C12H8CoN10 (C2/m): calculated and measured properties

Volume
- calculated, r2SCAN+rVV10: 11.36 Å³/atom
- lab: 12.21 Å³/atom (293 K, diffraction)